HSE06+D3 run on C14H12Cl6Si2 [P-1] finished: volume per atom = 13.7 Å³ per atom; vs experiment: volume 13.78 Å³/atom (293 K, diffraction)
r²SCAN-L run on ScAgO2 [P63/mmc] finished: directionally averaged hole effective mass (harmonic mean) = 1.861 m0